Q: What does r2SCAN give for argutite (germania)?
A: The cell parameter a is 4.411 angstrom, the lattice constant c is 2.870 angstrom, the crystal density is 6.223 g/cm3 and the mean nearest-neighbour distance is 1.877 angstrom.
As measured, it has a = 4.396 Å (298 K, X-ray powder diffraction) and a density of 6.2777 g/cm³ (rutile, 298 K, X-ray density).

Task: estimate the r2SCAN result for Nb2 Pd1 (P4/nmm).
Answer: cell parameter a 3.304 angstrom, lattice constant c 9.340 angstrom, crystal density 9.517 g/cm3 and mean nearest-neighbour distance 2.751 angstrom

Task: estimate the r2SCAN result for barium zincate (P3121) (-2.4% uniaxial strain along [0001]).
Answer: cell parameter a 5.926 angstrom, lattice constant c 6.568 angstrom, crystal density 5.853 g/cm3, mean nearest-neighbour distance 2.105 angstrom, shortest bond length from Zn to its first coordination sphere 1.919 angstrom and largest Zn–ligand distance in the first coordination shell 2.017 angstrom
Experiment gives unstrained BaZnO2 (hexagonal, distorted low-quartz type, P3121) a = 5.886 Å.

Task: estimate the r2SCAN result for InAlS2 (C2/c).
Answer: cell parameter a 9.934 angstrom, lattice parameter b 8.328 angstrom, lattice constant c 5.879 angstrom, crystal density 3.444 g/cm3, mean nearest-neighbour distance 2.427 angstrom and β angle of the conventional unit cell 125.3 degrees

Q: What does r2SCAN give for Fr1 Nb1 S4 Tl2 (I-42m) (-0.8% uniaxial strain along [110])?
A: The cell parameter a is 7.782 angstrom, the lattice constant c is 8.619 angstrom, the crystal density is 5.428 g/cm3, the mean nearest-neighbour distance is 2.660 angstrom, the shortest bond length from Tl to its first coordination sphere is 3.132 angstrom and the largest Tl–ligand distance in the first coordination shell is 3.150 angstrom.

Task: estimate the r2SCAN result for B2 Ga1 P3 (P3m1) (at 8 GPa).
Answer: cell parameter a 3.342 angstrom, lattice constant c 8.392 angstrom, crystal density 3.769 g/cm3, mean nearest-neighbour distance 1.991 angstrom, shortest bond length from P to its first coordination sphere 1.930 angstrom and largest P–ligand distance in the first coordination shell 2.022 angstrom

Task: estimate the r2SCAN result for C1 Si5 (P3m1) (+0.8% biaxial strain in the (0001) plane).
Answer: cell parameter a 3.626 angstrom, lattice constant c 8.948 angstrom, crystal density 2.484 g/cm3, mean nearest-neighbour distance 2.137 angstrom, shortest bond length from Si to its first coordination sphere 1.914 angstrom and largest Si–ligand distance in the first coordination shell 2.341 angstrom

Task: estimate the r2SCAN+D3(BJ) result for niobium disulfide (R-3m) (-1% biaxial strain in the (0001) plane).
Answer: cell parameter a 3.336 angstrom, lattice constant c 18.18 angstrom, crystal density 4.464 g/cm3, mean nearest-neighbour distance 2.467 angstrom, shortest bond length from Nb to its first coordination sphere 2.467 angstrom and largest Nb–ligand distance in the first coordination shell 2.467 angstrom
Experimentally, unstrained NbS2 (phase not stated) has a density of 4.4 g/cm³.

Task: estimate the r2SCAN result for As2 Na4 Zn1 (R-3m).
Answer: cell parameter a 5.076 angstrom, lattice constant c 25.13 angstrom, crystal density 2.728 g/cm3 and mean nearest-neighbour distance 2.681 angstrom

Q: What does r2SCAN give for Ba3In2WO9 (P-3m1)?
A: The cell parameter a is 5.891 angstrom, the lattice constant c is 7.215 angstrom, the crystal density is 7.424 g/cm3 and the mean nearest-neighbour distance is 2.168 angstrom.

Q: What does r2SCAN give for molybdenum dinitride (P-6m2)?
A: The cell parameter a is 2.910 angstrom, the lattice constant c is 3.881 angstrom, the crystal density is 7.235 g/cm3, the mean nearest-neighbour distance is 1.626 angstrom, the shortest bond length from N to its first coordination sphere is 1.395 angstrom and the largest N–ligand distance in the first coordination shell is 1.395 angstrom.

Q: What does r2SCAN+rVV10 give for Br1 Cl1 Ge1 (Pmn21)?
A: The cell parameter a is 3.914 angstrom, the lattice parameter b is 6.966 angstrom, the lattice constant c is 6.435 angstrom, the crystal density is 3.558 g/cm3 and the mean nearest-neighbour distance is 2.434 angstrom.

Task: estimate the r2SCAN result for Cd1 In1 Ti10 (C2/m) (-1% uniaxial strain along [100]).
Answer: cell parameter a 8.274 angstrom, lattice parameter b 8.308 angstrom, lattice constant c 6.518 angstrom, crystal density 5.517 g/cm3, mean nearest-neighbour distance 2.868 angstrom and shortest bond length from Cd to its first coordination sphere 2.931 angstrom

Task: estimate the PBEsol result for Ta8Pd (I4/mmm).
Answer: cell parameter a 9.633 angstrom, lattice constant c 3.353 angstrom, crystal density 16.58 g/cm3 and mean nearest-neighbour distance 2.814 angstrom

Q: What does r2SCAN give for Cl6 Na2 Pb1 Sn1 (R3) (-1% uniaxial strain along [0001])?
A: The cell parameter a is 7.315 angstrom, the lattice constant c is 18.48 angstrom, the crystal density is 3.400 g/cm3, the mean nearest-neighbour distance is 2.728 angstrom, the shortest bond length from Cl to its first coordination sphere is 2.702 angstrom and the largest Cl–ligand distance in the first coordination shell is 3.061 angstrom.

Task: estimate the r2SCAN result for Sr2In3Sn (Cm).
Answer: cell parameter a 12.06 angstrom, lattice parameter b 4.903 angstrom, lattice constant c 7.954 angstrom, crystal density 5.839 g/cm3, mean nearest-neighbour distance 3.141 angstrom and β angle of the conventional unit cell 129.4 degrees

Q: What does r2SCAN give for InAlN2 (Pmn21) (+0.8% uniaxial strain along [010])?
A: The cell parameter a is 3.286 angstrom, the lattice parameter b is 5.908 angstrom, the lattice constant c is 5.269 angstrom, the crystal density is 5.513 g/cm3, the mean nearest-neighbour distance is 1.949 angstrom and the shortest bond length from N to its first coordination sphere is 1.870 angstrom.

Q: What does r2SCAN+D3(BJ) give for chromium silicon telluride (R-3)?
A: The cell parameter a is 6.797 angstrom, the lattice constant c is 20.79 angstrom, the crystal density is 5.545 g/cm3, the mean nearest-neighbour distance is 2.520 angstrom, the shortest bond length from Si to its first coordination sphere is 2.270 angstrom and the largest Si–ligand distance in the first coordination shell is 2.517 angstrom.
Experiment gives CrSiTe3 (R-3) a = 6.772, c = 20.671 Å (layered rhombohedral, hexagonal setting, powder XRD) and a density of 5.621 g/cm³ (hexagonal, calculated from X-ray cell).

Task: estimate the r2SCAN result for Cd1 Mg2 O3 (P-3m1) (at 4 GPa).
Answer: cell parameter a 3.052 angstrom, lattice constant c 7.657 angstrom, crystal density 5.618 g/cm3, mean nearest-neighbour distance 2.138 angstrom, shortest bond length from Mg to its first coordination sphere 2.096 angstrom and largest Mg–ligand distance in the first coordination shell 2.125 angstrom

Q: What does r2SCAN give for Fe2 Mg1 O3 (C2/m) (remark: not the ground state)?
A: The cell parameter a is 5.144 angstrom, the lattice parameter b is 9.105 angstrom, the lattice constant c is 2.955 angstrom, the crystal density is 5.262 g/cm3, the mean nearest-neighbour distance is 2.104 angstrom and the β angle of the conventional unit cell is 122.9 degrees.

Task: estimate the HSE06 result for ZnCrF6 (R-3) (+1.2% uniaxial strain along [0001]).
Answer: cell parameter a 5.143 angstrom, lattice constant c 13.48 angstrom, crystal density 3.733 g/cm3, mean nearest-neighbour distance 1.845 angstrom, shortest bond length from F to its first coordination sphere 1.817 angstrom and largest F–ligand distance in the first coordination shell 2.035 angstrom

Task: estimate the r2SCAN result for NbRu2Al (Fm-3m).
Answer: cell parameter a 6.154 angstrom, crystal density 9.177 g/cm3, mean nearest-neighbour distance 2.665 angstrom, shortest bond length from Ru to its first coordination sphere 2.665 angstrom and largest Ru–ligand distance in the first coordination shell 2.665 angstrom
Measurements on it find a = 6.15 Å (295 K, powder X-ray diffraction).

Q: What does r2SCAN give for As1 Ru1 Ta1 (F-43m) (-1.5% biaxial strain in the (111) plane)?
A: The cell parameter a is 5.910 angstrom, the crystal density is 11.49 g/cm3, the mean nearest-neighbour distance is 2.550 angstrom, the shortest bond length from Ta to its first coordination sphere is 2.549 angstrom, the largest Ta–ligand distance in the first coordination shell is 2.591 angstrom and the strain perpendicular to the (111) plane is 1.475 %.

Q: What does r2SCAN+rVV10 give for Hf1 Se2 Te2 Ti1 (P3m1) (-2% biaxial strain in the (0001) plane)?
A: The cell parameter a is 3.692 angstrom, the lattice constant c is 13.12 angstrom, the crystal density is 6.856 g/cm3, the mean nearest-neighbour distance is 2.666 angstrom, the shortest bond length from Te to its first coordination sphere is 2.791 angstrom and the largest Te–ligand distance in the first coordination shell is 2.862 angstrom.